First-principles data

Q: What does PET-OMAD-S (machine-learned potential) give for YAlO3 (R-3, rhombohedral) (biaxial ε∥ = +1%, (0001) plane)?
A: The atomic volume is 11.4 Å^3/atom.
As measured, unstrained YAlO3 (P63/mmc) has a volume of 12.34 Å³/atom (diffraction).

Task: estimate the optB88-vdW result for ordered Ge0.2Si0.8 (R-3m, rhombohedral) ([1-100] axis strained uniaxially by -1.5%).
Answer: atomic volume 20.8 Å^3/atom